{"formula": "tetragonal perovskite TiSnO3", "sg": "P4mm", "xc": "HSE", "theoretical E_g^dir [eV]": 3.32, "theoretical band gap with SOC [eV]": 2.13, "experiment": "TiSnO3 (R-3): band gap 1.82 eV (powder, diffuse reflectance)"}